Simulation summary

ullmannite-type PdSbTe(001) slab, 6.6 Å thick film by r2SCAN (remark: doubtful: the gap is so narrow that the bands may be crossed or inverted) => computed smallest direct gap 0.125 eV
BaTeS2 [P-421m], (100) surface, 10.8 Å film by PBEsol => computed smallest direct gap 1.079 eV
orthorhombic GeSe by HSE06@PBE => computed smallest direct gap 1.463 eV [experiment: smallest direct gap 1.15 eV (single crystal, room-temperature absorption)]
GeSiO₄ [Cmmm] by PBE+D3 => computed smallest direct gap 3.045 eV
Au₂S₃ [Fdd2] by HSE06@PBE (remark: doubtful: the step to a band edge, which was taken from another method's bands, may not hold here) => computed smallest direct gap 0.817 eV
delta-GaSe [P6₃mc], two-dimensional crystal, 2 layers thick by PBE+D3(BJ) => computed smallest direct gap 1.554 eV [experiment: GaSe (P63mc): band gap 2.3 eV (film, 3 layers, 77 K, scanning tunnelling spectroscopy)]
SnGeS₂ [Pmc2₁], two-dimensional crystal, 2 layers thick by rev-vdW-DF2 => computed smallest direct gap 1.291 eV
thortveitite-type In₂Ge₂O₇(110) slab, 5.2 Å thick film by HSE06@PBE => computed smallest direct gap 3.540 eV [experiment: bulk In2Ge2O7 (C2/m): band gap 4.43 eV]
zinc-blende ScN(110) slab, 5.1 Å thick film by r²SCAN+rVV10 => computed smallest direct gap 1.790 eV [experiment: bulk ScN (rock-salt, Fm-3m): smallest direct gap 2.1 eV]
NaAuO₂(100) slab [C2/m], 8.9 Å thick film by PBE0@PBE => computed smallest direct gap 3.832 eV
Cs₂SnI₆ double perovskite(111) slab, 7.0 Å thick film by HSE06@PBE => computed smallest direct gap 1.463 eV
ZrO2, (001) film, about 8 Å thick, with Se for the outermost O by SCAN => computed smallest direct gap 1.178 eV
Ga₂TeSe [P6₃mc], two-dimensional crystal, thickness 1 layer by HSE06@PBE => computed smallest direct gap 1.996 eV [experiment: GaTe0.5Se0.5 (alloy, monoclinic, C2/m): band gap 1.8 eV (nanostructure, photoluminescence)]
SrLi₄CTe(11-20) slab [R3m], 10.6 Å thick film by HSE06 (remark: doubtful: the cells may differ in a second way, such as a distortion that only some of them made, so their differences needn't come from the stated change) => computed smallest direct gap 0.510 eV
α-TeO₂(001) slab, 5.6 Å thick film by HSE06@PBE => computed smallest direct gap 2.227 eV [experiment: bulk TeO2 (alpha-TeO2 (paratellurite), P41212): smallest direct gap 3.79 eV (powder, diffuse reflectance spectroscopy)]
CuInSSe [Cc] by optB88-vdW (remark: doubtful: the gap is so narrow that the bands may be crossed or inverted) => computed smallest direct gap 0.021 eV [experiment: CuInSSe (I-42d): band gap 1.25 eV (powder, diffuse reflectance)]
beta-RuP₄(001) slab, 11.7 Å thick film by PBE0@PBE (remark: doubtful: the step to a band edge, which was taken from another method's bands, may not hold here) => computed smallest direct gap 1.681 eV [experiment: bulk RuP4 (h, triclinic, P-1): band gap 0.64 eV (powder, 400 to 550 K, thermal gap, twice the resistivity activation energy, resistivity vs temperature)]
AlGa₂N₃(100) slab [Imm2], 9.5 Å thick film by PBE+D3(BJ) => computed smallest direct gap 2.077 eV [experiment: AlGa2N3 (alloy, P63mc): band gap 4.09 eV (film, photoluminescence peak)]
GaAl₂As₃(100) slab [I-4m2], 8.1 Å thick film by HSE06@PBE => computed smallest direct gap 2.196 eV
SnGeTe2 [R3m], (11-20) surface, 8.6 Å film by PBE => computed smallest direct gap 0.505 eV
Sb₂S₂BrI [Pmn2₁], two-dimensional crystal, thickness 1 layer by PBE0@PBE (remark: doubtful: the step to a band edge, which was taken from another method's bands, may not hold here) => computed smallest direct gap 3.323 eV
wurtzite AlP [P6₃mc] by LDA => computed smallest direct gap 2.334 eV [experiment: AlP (F-43m): smallest direct gap 3.6 eV (298 K, at zone centre)]
Ga₂SeS [R3m] by HSE06@PBE => computed smallest direct gap 1.862 eV
Sn₂SSe₃ [P2₁/m], two-dimensional crystal, thickness 1 layer by LAK => computed smallest direct gap 1.484 eV